Computed values

orthorhombic zinc germanium nitride by DFT (PBEsol) => cell volume per atom 11 A^3/atom; vs measured: volume 11.40 Å³/atom (diffraction)
In3Al2PSb4 (C2), +1.5% biaxial strain in the (001) plane by r2SCAN meta-GGA => cell volume per atom 31 A^3/atom
Ru3GaGe2 (P63/mmc) by PET-OMAD-S (machine-learned potential) => cell volume per atom 16 A^3/atom
tetragonal Al3AgCuCo (#139) by DFT (PBEsol) => cell volume per atom 13 A^3/atom
monoclinic Co6Hf4InMg3 (#6) by vdW-DF2 => cell volume per atom 17 A^3/atom
triclinic C11H15CuCl2N2O2 (#1), at 1 GPa by r2SCAN+D3(BJ) => cell volume per atom 9 A^3/atom
Ag3PS4 (I-42m), -1% biaxial strain in the (001) plane by SCAN+rVV10 => cell volume per atom 21 A^3/atom; vs measured: unstrained Ag3PS4 (Pmn21): volume 21.32 Å³/atom (diffraction)
tetragonal SnZnNa2Se4 (#121), at 1 GPa by revTPSS => cell volume per atom 23 A^3/atom